Relaxed structures from a DFT study of Fe on Ti's site in TiO2 (I41/amd)

They can include metastable forms and reference structures, such as a clean host or a free molecule. Learned potentials proposed many of the starting structures, and made any amorphous part.

A periodic cell (FeO96Ti47, charge +1, atomic moments summing to 2.9 μB), relaxed in r2SCAN:
144
Lattice="0 -7.5551 9.58 0 7.5551 9.58 -11.3326 -7.5551 0" pbc="T T T"
O -3.777 -2.834 0.788
Ti -11.33 -8.5 1.238
Ti -7.553 -4.723 1.152
O -5.681 -4.72 1.585
O -1.886 -0.936 1.608
O -7.59 -4.724 3.14
O -11.329 -8.52 3.196
O -3.789 -4.725 3.179
O -3.775 -0.949 3.184
Ti -9.434 -8.502 3.596
Ti -9.431 -4.725 3.574
Ti -5.672 -4.722 3.578
Ti -1.894 -0.944 3.597
O -9.465 -6.605 3.988
O -5.675 -6.607 3.988
O -5.676 -2.838 3.988
O -1.887 -2.835 4.003
O -1.856 0.949 3.991
O -9.449 -8.5 5.581
O -9.475 -4.723 5.553
O -5.678 -4.722 5.566
O -1.894 -4.723 5.581
O -5.669 -0.945 5.573
O -1.891 -0.945 5.583
O -1.867 2.833 5.554
Ti -9.444 -10.393 5.991
Ti -9.452 -6.614 5.985
Ti -5.672 -6.611 5.98
Ti -9.452 -2.833 5.984
Ti -5.673 -2.836 5.979
Ti -1.891 -2.838 5.99
Ti -1.882 0.942 5.985
O -7.565 -6.6 6.388
O -3.779 -6.613 6.39
O -7.565 -2.841 6.388
O -3.78 -2.828 6.392
O -0.003 -2.843 6.421
O -0.001 0.94 6.409
O -3.77 0.955 6.388
O -0.001 4.73 6.409
O -9.45 -10.417 7.983
O -9.451 -6.62 7.977
O -5.669 -6.618 7.968
O -1.883 -6.591 7.984
O -1.883 -2.862 7.986
O -9.451 -2.832 7.978
O -5.67 -2.833 7.968
O -5.663 0.936 7.968
O -1.882 0.935 7.978
O -1.883 4.723 7.977
Ti -7.555 -10.381 8.375
Ti -7.558 -6.61 8.378
Ti -3.781 -6.619 8.374
Ti -7.559 -2.834 8.378
Ti -3.784 -2.826 8.375
Ti -0.005 -2.82 8.398
Ti -7.552 0.936 8.374
Ti -3.776 0.944 8.378
Ti -0.002 0.943 8.397
Ti -0.001 4.722 8.397
O -11.33 -8.533 8.83
O -7.557 -8.499 8.782
O -3.768 -8.503 8.782
O -11.329 -4.723 8.804
O -7.554 -4.723 8.786
O -3.791 -4.723 8.773
O -11.33 -0.914 8.83
O -7.558 -0.947 8.782
O -3.768 -0.945 8.782
O -3.771 2.831 8.786
O -11.33 -12.278 8.921
O -7.564 -10.389 10.364
O -7.558 -6.612 10.367
O -3.774 -6.612 10.363
O 0 -6.552 10.43
O -0.001 -2.894 10.431
O -7.558 -2.834 10.368
O -3.774 -2.834 10.363
O -7.562 0.943 10.362
O -3.778 0.943 10.368
O 0 0.932 10.386
O -0.001 4.733 10.386
Ti -3.774 -4.724 10.732
Fe -11.33 -12.278 10.774
Ti -11.329 -8.502 10.819
Ti -7.551 -8.499 10.773
Ti -3.775 -8.503 10.772
Ti -11.329 -4.723 10.792
Ti -7.55 -4.723 10.771
Ti -7.551 -0.947 10.773
Ti -3.774 -0.945 10.773
Ti -3.776 2.831 10.771
O -9.503 -12.277 11.122
O -1.826 -4.722 11.122
O -9.442 -8.502 11.188
O -5.664 -8.498 11.176
O -9.439 -4.719 11.187
O -5.649 -4.721 11.166
O -9.442 -0.938 11.188
O -5.664 -0.943 11.177
O -1.886 -0.948 11.188
O -1.889 2.834 11.187
O -11.33 -12.28 12.629
O -3.737 -4.725 12.72
O -11.33 -8.485 12.776
O -7.551 -8.501 12.764
O -11.329 -4.725 12.772
O -7.538 -4.726 12.759
O -7.551 -0.948 12.764
O -3.775 -0.948 12.764
Ti -9.434 -8.5 13.176
Ti -5.663 -8.499 13.167
Ti -9.435 -4.722 13.172
Ti -5.656 -4.722 13.159
Ti -1.896 -4.719 13.154
Ti -5.664 -0.945 13.168
Ti -1.894 -0.942 13.176
Ti -1.892 2.833 13.172
O -9.464 -10.395 13.57
O -9.434 -6.61 13.582
O -5.645 -6.608 13.568
O -9.434 -2.835 13.581
O -5.647 -2.838 13.569
O -1.856 -2.841 13.568
O -1.888 0.944 13.582
O -5.662 -4.723 15.147
O -9.449 -8.5 15.163
O -9.446 -4.722 15.161
O -5.669 -0.945 15.153
O -1.89 -0.945 15.161
Ti -9.442 -6.608 15.57
Ti -5.661 -6.611 15.559
Ti -5.662 -2.835 15.56
Ti -1.882 -2.833 15.566
Ti -1.89 0.947 15.572
O -7.555 -6.613 15.971
O -7.557 -2.827 15.97
O -3.771 -2.84 15.968
O 0 0.961 16.001
O -5.665 -2.834 17.549
O -9.45 -6.589 17.565
Ti -3.779 -2.835 17.958
Ti 0.001 0.93 17.978
O -7.535 -4.724 18.353

A periodic cell (FeO48Ti23, charge +2, net moment 4 μB), relaxed in HSE06 with forces of up to 0.16 eV/Å left:
72
Lattice="0 0 9.58 -7.5551 7.5551 0 -9.4438 -1.8888 4.79" pbc="T T T"
Ti -3.832 2.839 1.153
Ti -7.546 6.571 1.256
O -5.669 2.846 1.604
O -9.439 6.653 1.627
O -3.722 2.836 3.12
O -7.543 2.779 3.183
O -7.556 6.547 3.199
O -11.321 6.568 3.176
Ti -5.662 -0.955 3.588
Ti -5.678 2.84 3.586
Ti -9.467 2.858 3.608
Ti -9.453 6.621 3.603
O -5.559 0.947 3.98
O -1.839 0.93 4.009
O -13.215 4.726 4.012
O -5.639 4.706 4.022
O -9.549 0.94 4.115
O -9.441 4.671 4.069
O -5.709 -0.934 5.572
O -9.419 2.749 5.646
O -13.231 2.837 5.562
O -5.728 2.816 5.569
O -9.438 6.603 5.587
O -9.394 -0.837 5.671
Ti -5.514 0.934 5.917
Fe -9.542 0.941 5.95
Ti -1.834 0.952 5.981
Ti -13.22 4.712 5.993
Ti -5.676 4.704 5.998
Ti -9.447 4.75 6.036
O -7.659 0.934 6.147
O -11.285 0.944 6.336
O -3.752 0.95 6.38
O -15.11 4.736 6.42
O -11.334 4.72 6.412
O -7.557 4.725 6.429
O -9.413 0.961 7.805
O -5.743 0.946 7.872
O -1.905 0.942 7.969
O -13.222 4.707 7.973
O -5.674 4.747 7.974
O -9.44 4.759 7.986
Ti -7.538 0.939 8.441
Ti -3.764 0.937 8.395
Ti -11.34 0.959 8.367
Ti -15.1 4.71 8.391
Ti -11.344 4.722 8.39
Ti -7.552 4.726 8.394
O -7.577 -0.945 8.798
O -11.298 2.826 8.799
O -3.814 2.826 8.785
O -7.571 2.854 8.807
O -11.361 6.615 8.8
O -7.551 6.67 8.871
O -11.305 0.938 10.324
O -7.568 0.949 10.326
O -3.793 0.945 10.344
O -15.12 4.722 10.37
O -11.328 4.719 10.364
O -7.567 4.735 10.391
Ti -7.525 -0.981 10.787
Ti -11.344 2.837 10.778
Ti -7.576 2.838 10.791
Ti -11.313 6.606 10.779
O -9.436 -0.925 11.239
O -5.668 -0.939 11.198
O -13.226 2.813 11.192
O -9.443 2.825 11.233
O -7.555 -0.905 12.766
O -11.336 2.825 12.758
Ti -9.438 -0.958 13.183
Ti -13.224 2.848 13.167

A periodic cell (FeO48Ti23, charge +1, net moment 3 μB), relaxed in HSE06 with forces of up to 0.18 eV/Å left:
72
Lattice="0 0 9.58 -7.5551 7.5551 0 -9.4438 -1.8888 4.79" pbc="T T T"
Ti -3.784 2.828 1.145
Ti -7.557 6.606 1.25
O -5.664 2.841 1.602
O -9.447 6.619 1.631
O -3.732 2.829 3.123
O -7.546 2.801 3.177
O -11.328 6.586 3.177
O -7.561 6.569 3.193
Ti -5.668 -0.952 3.587
Ti -5.669 2.845 3.575
Ti -9.449 2.854 3.609
Ti -9.456 6.613 3.611
O -1.861 0.935 4.006
O -5.624 0.95 3.992
O -13.214 4.721 4.004
O -5.644 4.718 4.006
O -9.44 0.944 4.15
O -9.437 4.676 4.063
O -9.45 -0.888 5.635
O -5.679 -0.944 5.558
O -13.221 2.833 5.559
O -9.448 2.776 5.636
O -5.674 2.835 5.554
O -9.45 6.607 5.583
Ti -5.66 0.945 5.935
Fe -9.443 0.944 5.987
Ti -1.885 0.945 5.987
Ti -13.22 4.72 5.987
Ti -9.438 4.726 6.041
Ti -5.665 4.72 5.988
O -11.276 0.945 6.34
O -7.613 0.953 6.34
O -3.782 0.95 6.393
O -15.111 4.734 6.418
O -11.333 4.722 6.417
O -7.553 4.729 6.423
O -9.444 0.939 7.825
O -5.71 0.936 7.914
O -1.896 0.958 7.968
O -13.22 4.712 7.97
O -9.438 4.745 7.984
O -5.669 4.731 7.968
Ti -11.354 0.95 8.366
Ti -7.535 0.939 8.365
Ti -3.778 0.936 8.365
Ti -15.103 4.722 8.389
Ti -11.343 4.723 8.39
Ti -7.546 4.721 8.402
O -7.577 -0.937 8.793
O -11.297 2.823 8.794
O -7.567 2.841 8.796
O -3.801 2.827 8.781
O -11.342 6.613 8.795
O -7.548 6.654 8.85
O -11.327 0.942 10.331
O -7.578 0.947 10.329
O -3.785 0.942 10.344
O -15.12 4.727 10.361
O -11.337 4.718 10.36
O -7.562 4.726 10.373
Ti -7.557 -0.943 10.777
Ti -11.326 2.827 10.777
Ti -7.555 2.829 10.776
Ti -11.331 6.609 10.776
O -9.447 -0.924 11.227
O -5.672 -0.934 11.195
O -13.217 2.837 11.195
O -9.441 2.831 11.226
O -7.562 -0.922 12.761
O -11.323 2.796 12.761
Ti -9.44 -0.965 13.189
Ti -13.222 2.844 13.165

A periodic cell (FeO48Ti23, net moment 4 μB), relaxed in HSE06:
72
Lattice="0 0 9.58 -7.5551 7.5551 0 -9.4438 -1.8888 4.79" pbc="T T T"
Ti -3.774 2.827 1.177
Ti -7.557 6.614 1.217
O -5.685 2.834 1.623
O -9.451 6.606 1.619
O -7.567 2.811 3.187
O -3.782 2.837 3.172
O -11.334 6.609 3.174
O -7.559 6.593 3.179
Ti -5.669 -0.944 3.593
Ti -5.691 2.84 3.59
Ti -9.455 2.878 3.636
Ti -9.45 6.635 3.597
O -5.647 0.948 4.006
O -1.87 0.956 3.997
O -13.215 4.721 4.005
O -9.447 4.726 4.013
O -5.666 4.724 4.01
O -9.439 0.944 4.158
O -9.449 -0.984 5.593
O -5.662 -0.948 5.563
O -13.238 2.836 5.562
O -5.663 2.84 5.567
O -9.449 2.871 5.595
O -9.444 6.628 5.562
Fe -9.443 0.944 5.987
Ti -5.669 0.946 5.968
Ti -1.879 0.951 5.987
Ti -13.219 4.72 5.987
Ti -9.438 4.716 6.008
Ti -5.662 4.723 5.987
O -11.371 0.95 6.382
O -7.517 0.949 6.382
O -3.76 0.957 6.414
O -15.107 4.717 6.413
O -11.336 4.739 6.413
O -7.549 4.74 6.409
O -9.443 0.938 7.816
O -5.661 0.928 7.962
O -1.877 0.949 7.977
O -13.22 4.714 7.969
O -9.439 4.725 7.97
O -5.663 4.708 7.964
Ti -7.512 0.935 8.339
Ti -11.378 0.955 8.339
Ti -3.756 0.939 8.38
Ti -15.11 4.724 8.383
Ti -11.336 4.721 8.384
Ti -7.551 4.699 8.387
O -7.566 -0.94 8.789
O -11.307 2.827 8.791
O -7.558 2.821 8.787
O -3.783 2.828 8.796
O -11.32 6.607 8.799
O -7.538 6.605 8.803
O -11.326 0.948 10.335
O -7.578 0.941 10.333
O -3.794 0.937 10.357
O -15.116 4.73 10.358
O -11.341 4.715 10.358
O -7.569 4.704 10.352
Ti -7.563 -0.936 10.778
Ti -11.32 2.82 10.778
Ti -7.561 2.823 10.776
Ti -11.333 6.606 10.777
O -9.441 -0.924 11.223
O -5.674 -0.938 11.198
O -13.215 2.841 11.198
O -9.448 2.828 11.222
O -7.559 -0.931 12.764
O -11.327 2.806 12.764
Ti -9.436 -0.988 13.216
Ti -13.221 2.835 13.171

A periodic cell (FeO48Ti23, charge -1, net moment 5 μB), relaxed in HSE06 with forces of up to 0.20 eV/Å left:
72
Lattice="0 0 9.58 -7.5551 7.5551 0 -9.4438 -1.8888 4.79" pbc="T T T"
Ti -3.751 2.829 1.209
Ti -7.557 6.636 1.183
O -5.672 2.84 1.623
O -9.448 6.608 1.614
O -7.555 2.841 3.171
O -3.789 2.829 3.191
O -11.335 6.607 3.173
O -7.553 6.616 3.172
Ti -5.669 -0.941 3.593
Ti -9.443 2.808 3.599
Ti -5.665 2.833 3.587
Ti -9.442 6.605 3.597
O -9.439 0.944 3.94
O -5.671 0.943 4.013
O -1.899 0.944 4.014
O -13.216 4.721 4.01
O -9.44 4.734 3.995
O -5.665 4.724 4.01
O -9.449 -0.985 5.544
O -9.448 2.873 5.545
O -5.664 -0.949 5.567
O -13.234 2.837 5.567
O -5.666 2.837 5.571
O -9.45 6.615 5.562
Fe -9.443 0.943 5.995
Ti -5.692 0.946 6
Ti -1.894 0.938 5.986
Ti -13.22 4.72 5.987
Ti -9.439 4.694 5.974
Ti -5.665 4.72 5.986
O -11.376 0.95 6.431
O -7.512 0.948 6.432
O -3.773 0.949 6.414
O -15.108 4.721 6.409
O -11.336 4.734 6.409
O -7.552 4.737 6.404
O -9.443 0.939 8.03
O -5.654 0.938 7.981
O -1.888 0.925 7.961
O -13.22 4.715 7.964
O -9.444 4.704 7.962
O -5.663 4.709 7.962
Ti -11.314 0.94 8.379
Ti -7.574 0.949 8.379
Ti -3.78 0.945 8.378
Ti -15.113 4.726 8.384
Ti -11.332 4.719 8.383
Ti -7.559 4.727 8.386
O -7.536 -0.951 8.806
O -11.338 2.839 8.806
O -7.535 2.832 8.804
O -3.76 2.834 8.804
O -11.321 6.608 8.8
O -7.547 6.597 8.785
O -11.344 0.947 10.371
O -7.554 0.941 10.371
O -3.791 0.941 10.362
O -15.112 4.72 10.359
O -11.343 4.724 10.359
O -7.561 4.717 10.352
Ti -7.561 -0.938 10.778
Ti -11.324 2.825 10.778
Ti -7.549 2.839 10.776
Ti -11.331 6.61 10.777
O -9.442 -0.945 11.183
O -5.664 -0.942 11.198
O -13.225 2.843 11.197
O -9.447 2.844 11.185
O -7.55 -0.963 12.75
O -11.337 2.839 12.75
Ti -9.447 -0.92 13.178
Ti -13.221 2.83 13.172

A periodic cell (FeO48Ti23, charge -2, net moment 4 μB), relaxed in HSE06 with forces of up to 0.19 eV/Å left:
72
Lattice="0 0 9.58 -7.5551 7.5551 0 -9.4438 -1.8888 4.79" pbc="T T T"
Ti -3.754 2.836 1.233
Ti -7.557 6.639 1.16
O -5.689 2.832 1.635
O -9.452 6.611 1.607
O -3.819 2.835 3.221
O -7.568 2.85 3.174
O -11.337 6.625 3.174
O -7.551 6.639 3.168
Ti -5.66 -0.939 3.593
Ti -9.441 2.803 3.591
Ti -5.667 2.824 3.595
Ti -9.431 6.611 3.591
O -9.44 0.944 3.873
O -5.694 0.94 4.019
O -1.909 0.957 4.011
O -13.219 4.72 4.011
O -5.681 4.726 4.012
O -9.448 4.762 3.965
O -9.438 -1.038 5.508
O -9.445 2.928 5.504
O -5.658 -0.953 5.568
O -13.235 2.84 5.569
O -5.668 2.841 5.579
O -9.443 6.633 5.55
Ti -5.695 0.946 6.024
Ti -1.898 0.94 5.99
Fe -9.45 0.951 5.991
Ti -13.223 4.724 5.987
Ti -9.447 4.698 5.951
Ti -5.671 4.722 5.988
O -3.756 0.951 6.426
O -15.102 4.714 6.407
O -11.339 4.734 6.406
O -7.548 4.734 6.396
O -11.429 0.945 6.471
O -7.461 0.937 6.467
O -5.625 0.938 8.009
O -1.874 0.923 7.967
O -13.22 4.718 7.965
O -9.446 4.685 7.955
O -5.662 4.695 7.962
O -9.444 0.939 8.1
Ti -11.304 0.941 8.384
Ti -7.579 0.94 8.382
Ti -3.771 0.946 8.386
Ti -15.114 4.719 8.381
Ti -11.326 4.717 8.381
Ti -7.561 4.715 8.378
O -7.53 -0.956 8.803
O -11.347 2.844 8.802
O -7.532 2.818 8.798
O -3.741 2.835 8.812
O -11.307 6.605 8.803
O -7.546 6.569 8.758
O -7.562 4.701 10.339
O -7.55 0.937 10.387
O -3.789 0.937 10.369
O -11.345 0.954 10.389
O -15.108 4.719 10.356
O -11.344 4.727 10.355
Ti -7.565 -0.935 10.778
Ti -11.327 2.827 10.778
Ti -7.55 2.842 10.776
Ti -11.332 6.615 10.779
O -9.436 -0.95 11.167
O -5.664 -0.946 11.199
O -13.226 2.843 11.199
O -9.454 2.846 11.165
O -7.544 -0.968 12.75
O -11.344 2.847 12.75
Ti -9.439 -0.919 13.174
Ti -13.221 2.824 13.173

A periodic cell (FeO48Ti23, charge +2, net moment 4 μB), relaxed in DD-RSH-CAM with forces of up to 0.16 eV/Å left:
72
Lattice="0 0 9.58 -7.5551 7.5551 0 -9.4438 -1.8888 4.79" pbc="T T T"
Ti -3.972 2.85 1.178
Ti -7.542 6.603 1.237
O -5.73 2.837 1.642
O -9.444 6.643 1.632
O -3.763 2.846 3.133
O -7.586 2.796 3.188
O -11.33 6.61 3.17
O -7.547 6.615 3.158
Ti -5.663 -0.942 3.598
Ti -5.661 2.817 3.63
Ti -9.448 3.018 3.585
Ti -9.453 6.673 3.579
O -9.449 0.944 3.849
O -5.592 0.941 4.011
O -1.881 0.956 4.029
O -13.217 4.721 4.039
O -5.671 4.704 4.036
O -9.446 4.78 4
O -9.41 -0.973 5.504
O -9.45 2.862 5.505
O -5.69 -0.931 5.577
O -13.198 2.818 5.578
O -5.673 2.812 5.574
O -9.439 6.618 5.577
Fe -9.459 0.943 5.954
Ti -5.481 0.93 5.975
Ti -1.809 0.9 6.011
Ti -13.22 4.724 5.995
Ti -9.45 4.729 6.027
Ti -5.671 4.722 6.005
O -11.395 0.942 6.249
O -7.506 0.939 6.25
O -3.718 0.944 6.431
O -15.099 4.699 6.425
O -11.339 4.745 6.424
O -7.551 4.703 6.423
O -9.449 0.944 7.938
O -5.685 0.928 7.92
O -9.449 4.709 7.949
O -1.858 0.973 7.979
O -13.219 4.719 7.968
O -5.666 4.715 7.962
Ti -3.783 0.957 8.416
Ti -15.095 4.689 8.383
Ti -7.541 4.658 8.371
Ti -11.344 4.752 8.383
Ti -7.584 0.907 8.502
Ti -11.318 0.978 8.513
O -7.542 -0.961 8.813
O -11.34 2.849 8.817
O -7.559 2.819 8.817
O -3.849 2.835 8.801
O -11.322 6.628 8.823
O -7.55 6.552 8.79
O -7.602 0.933 10.35
O -11.3 0.955 10.355
O -3.775 0.965 10.363
O -15.091 4.709 10.364
O -11.355 4.738 10.365
O -7.562 4.714 10.365
Ti -7.527 -0.992 10.791
Ti -11.358 2.884 10.795
Ti -7.636 2.873 10.797
Ti -11.326 6.613 10.794
O -9.424 -1.022 11.189
O -5.668 -0.933 11.215
O -13.219 2.833 11.217
O -9.464 2.918 11.188
O -7.553 -0.932 12.756
O -11.33 2.812 12.758
Ti -9.432 -1.131 13.162
Ti -13.222 2.833 13.178

A periodic cell (FeO48Ti23, charge -1, net moment 5 μB), relaxed in DD-RSH-CAM:
72
Lattice="0 0 9.58 -7.5551 7.5551 0 -9.4438 -1.8888 4.79" pbc="T T T"
Ti -3.756 2.83 1.213
Ti -7.556 6.631 1.181
O -5.675 2.835 1.635
O -9.447 6.612 1.623
O -7.56 2.837 3.163
O -3.796 2.83 3.184
O -11.334 6.614 3.164
O -7.553 6.623 3.161
Ti -5.666 -0.941 3.593
Ti -9.444 2.813 3.593
Ti -5.667 2.831 3.59
Ti -9.441 6.608 3.595
O -9.441 0.943 3.952
O -5.678 0.942 4.025
O -1.896 0.949 4.023
O -13.218 4.721 4.02
O -9.441 4.741 4.002
O -5.67 4.722 4.022
O -9.446 -0.991 5.529
O -9.448 2.88 5.529
O -5.666 -0.948 5.558
O -13.23 2.838 5.559
O -5.668 2.837 5.564
O -9.446 6.619 5.551
Fe -9.444 0.944 5.991
Ti -5.687 0.946 6.004
Ti -1.893 0.939 5.988
Ti -13.22 4.721 5.987
Ti -9.441 4.701 5.971
Ti -5.666 4.72 5.988
O -11.381 0.949 6.445
O -7.507 0.946 6.445
O -3.77 0.949 6.425
O -15.107 4.722 6.417
O -11.337 4.73 6.416
O -7.553 4.729 6.412
O -9.443 0.941 8.018
O -5.646 0.939 7.974
O -1.883 0.932 7.954
O -13.22 4.717 7.955
O -9.444 4.701 7.95
O -5.664 4.707 7.954
Ti -11.317 0.942 8.381
Ti -7.57 0.946 8.381
Ti -3.777 0.945 8.38
Ti -15.114 4.723 8.382
Ti -11.33 4.72 8.381
Ti -7.559 4.723 8.384
O -7.542 -0.952 8.814
O -11.337 2.839 8.814
O -7.541 2.826 8.813
O -3.757 2.833 8.816
O -11.319 6.608 8.812
O -7.549 6.589 8.793
O -15.112 4.719 10.348
O -11.339 4.726 10.348
O -7.561 4.714 10.341
O -11.339 0.949 10.363
O -7.556 0.94 10.363
O -3.784 0.942 10.354
Ti -7.56 -0.94 10.777
Ti -11.327 2.828 10.777
Ti -7.55 2.838 10.777
Ti -11.331 6.611 10.779
O -9.441 -0.943 11.191
O -5.664 -0.942 11.207
O -13.225 2.839 11.207
O -9.448 2.839 11.191
O -7.549 -0.957 12.741
O -11.338 2.837 12.74
Ti -9.444 -0.926 13.173
Ti -13.222 2.829 13.173

A periodic cell (FeO48Ti23, charge -2, net moment 4 μB), relaxed in DD-RSH-CAM:
72
Lattice="0 0 9.58 -7.5551 7.5551 0 -9.4438 -1.8888 4.79" pbc="T T T"
Ti -3.762 2.834 1.214
Ti -7.558 6.632 1.185
O -5.672 2.857 1.643
O -9.485 6.609 1.59
O -11.354 6.613 3.15
O -7.631 6.628 3.116
O -7.567 2.833 3.171
O -3.795 2.818 3.186
Ti -5.666 -0.941 3.592
Ti -9.435 2.82 3.596
Ti -5.658 2.835 3.615
Ti -9.432 6.612 3.568
O -9.445 0.942 3.962
O -5.683 0.925 4.038
O -1.912 0.953 4.02
O -13.214 4.714 4.007
O -9.452 4.737 3.993
O -5.67 4.646 4.067
O -9.459 -0.988 5.529
O -9.427 2.875 5.529
O -9.425 6.62 5.543
O -5.653 -0.962 5.561
O -13.22 2.831 5.557
O -5.658 2.798 5.597
Fe -9.44 0.943 5.988
Ti -5.695 0.938 6.013
Ti -1.898 0.934 5.987
Ti -13.225 4.723 5.988
Ti -9.439 4.706 5.963
Ti -5.668 4.723 5.986
O -11.381 0.947 6.444
O -3.764 0.927 6.422
O -15.105 4.718 6.376
O -11.297 4.727 6.382
O -7.538 4.723 6.413
O -7.511 0.923 6.456
O -1.883 0.935 7.949
O -13.143 4.718 7.91
O -9.428 4.705 7.937
O -5.638 0.95 7.981
O -9.449 0.952 8.019
O -5.655 4.705 7.966
Ti -11.311 0.939 8.38
Ti -7.576 0.941 8.405
Ti -3.781 0.941 8.384
Ti -15.109 4.721 8.381
Ti -11.333 4.712 8.36
Ti -7.556 4.725 8.382
O -11.329 2.833 8.812
O -7.535 2.844 8.827
O -3.753 2.833 8.817
O -11.312 6.612 8.805
O -7.553 6.593 8.779
O -7.541 -0.872 8.86
O -3.805 0.946 10.349
O -11.361 4.721 10.338
O -7.567 4.729 10.346
O -11.34 0.948 10.361
O -7.56 0.979 10.397
O -15.109 4.719 10.388
Ti -7.565 -0.937 10.774
Ti -11.329 2.832 10.777
Ti -7.547 2.848 10.787
Ti -11.344 6.607 10.768
O -9.444 -0.936 11.193
O -5.679 -0.936 11.204
O -13.218 2.83 11.207
O -9.453 2.859 11.195
O -11.335 2.834 12.739
O -7.556 -0.955 12.753
Ti -9.443 -0.926 13.174
Ti -13.217 2.83 13.172

A periodic cell (FeO48Ti23, charge +2, net moment 8 μB), relaxed in HSE06:
72
Lattice="0 0 9.58 -7.5551 7.5551 0 -9.4438 -1.8888 4.79" pbc="T T T"
Ti -3.948 2.85 1.185
Ti -7.544 6.607 1.237
O -5.723 2.837 1.632
O -9.442 6.642 1.621
O -3.763 2.846 3.149
O -7.582 2.771 3.195
O -11.329 6.601 3.179
O -7.548 6.613 3.17
Ti -5.663 -0.942 3.597
Ti -5.659 2.815 3.626
Ti -9.45 2.994 3.583
Ti -9.452 6.67 3.585
O -9.444 0.944 3.814
O -5.585 0.94 4.004
O -1.881 0.955 4.013
O -13.216 4.721 4.026
O -5.675 4.704 4.025
O -9.44 4.767 3.997
O -9.423 -0.955 5.533
O -9.463 2.843 5.534
O -5.708 -0.933 5.588
O -13.186 2.823 5.589
O -5.69 2.812 5.585
O -9.443 6.616 5.583
Fe -9.446 0.943 5.977
Ti -5.498 0.93 5.981
Ti -1.814 0.905 6.001
Ti -13.221 4.723 5.994
Ti -9.453 4.724 6.029
Ti -5.676 4.719 6.003
O -11.388 0.949 6.25
O -7.503 0.939 6.251
O -3.722 0.948 6.42
O -15.103 4.705 6.412
O -11.339 4.748 6.412
O -7.557 4.699 6.412
O -5.681 0.928 7.937
O -9.444 0.945 7.957
O -1.862 0.995 7.985
O -13.22 4.716 7.974
O -9.449 4.708 7.961
O -5.669 4.723 7.971
Ti -3.784 0.961 8.415
Ti -15.097 4.689 8.385
Ti -7.545 4.662 8.376
Ti -11.345 4.752 8.386
Ti -7.577 0.907 8.492
Ti -11.318 0.979 8.493
O -7.54 -0.963 8.802
O -7.554 2.82 8.805
O -3.852 2.836 8.795
O -11.337 2.85 8.803
O -11.318 6.627 8.813
O -7.555 6.563 8.787
O -7.601 0.932 10.355
O -11.3 0.955 10.354
O -3.761 0.965 10.374
O -15.094 4.707 10.373
O -11.358 4.737 10.373
O -7.559 4.716 10.372
Ti -7.524 -0.988 10.787
Ti -11.36 2.876 10.787
Ti -7.629 2.869 10.791
Ti -11.321 6.613 10.792
O -9.426 -1.016 11.18
O -5.666 -0.924 11.205
O -13.222 2.823 11.206
O -9.463 2.915 11.18
O -7.555 -0.913 12.767
O -11.331 2.79 12.766
Ti -9.436 -1.107 13.161
Ti -13.223 2.834 13.176

A periodic cell (FeO48Ti23, charge +1, net moment 7 μB), relaxed in HSE06 with forces of up to 0.17 eV/Å left:
72
Lattice="0 0 9.58 -7.5551 7.5551 0 -9.4438 -1.8888 4.79" pbc="T T T"
Ti -3.762 2.844 1.156
Ti -7.547 6.592 1.183
O -5.668 2.846 1.603
O -9.445 6.576 1.616
O -7.565 2.847 3.17
O -3.827 2.826 3.192
O -11.327 6.62 3.177
O -7.552 6.596 3.164
Ti -9.473 2.801 3.495
Ti -5.656 -0.953 3.587
Ti -5.728 2.84 3.601
Ti -9.435 6.587 3.551
O -5.683 0.941 4.014
O -9.439 0.978 4.002
O -1.846 0.964 3.987
O -13.231 4.722 4.002
O -5.669 4.726 4.003
O -9.45 4.705 4.054
O -9.454 -1.01 5.54
O -5.658 -0.95 5.568
O -13.239 2.84 5.556
O -5.674 2.835 5.558
O -9.445 6.652 5.561
O -9.451 2.843 5.755
Fe -9.435 0.832 5.984
Ti -5.665 0.94 5.959
Ti -1.885 1.013 5.976
Ti -13.232 4.723 5.985
Ti -5.68 4.724 5.975
Ti -9.453 4.871 6.008
O -3.768 0.945 6.406
O -15.108 4.71 6.4
O -11.325 4.689 6.392
O -7.575 4.688 6.384
O -11.358 0.988 6.461
O -7.521 0.961 6.464
O -5.605 0.939 7.993
O -1.86 0.941 7.954
O -13.216 4.726 7.958
O -5.679 4.692 7.95
O -9.448 4.774 7.978
O -9.44 0.899 8.152
Ti -11.489 0.945 8.389
Ti -7.386 0.936 8.398
Ti -3.704 0.932 8.383
Ti -15.113 4.717 8.374
Ti -11.329 4.721 8.381
Ti -7.571 4.718 8.378
O -7.577 -0.938 8.787
O -11.297 2.826 8.793
O -7.592 2.803 8.789
O -3.746 2.834 8.799
O -11.317 6.611 8.799
O -7.528 6.589 8.761
O -11.348 4.719 10.349
O -7.562 4.707 10.332
O -7.486 0.94 10.384
O -3.754 0.945 10.36
O -11.409 0.961 10.38
O -15.129 4.723 10.35
Ti -7.56 -0.943 10.777
Ti -7.514 2.819 10.755
Ti -11.374 2.858 10.77
Ti -11.341 6.62 10.771
O -5.656 -0.957 11.194
O -9.438 -0.905 11.183
O -9.453 2.81 11.203
O -13.237 2.857 11.182
O -7.55 -0.95 12.746
O -11.352 2.852 12.75
Ti -9.414 -0.96 13.165
Ti -13.251 2.842 13.166
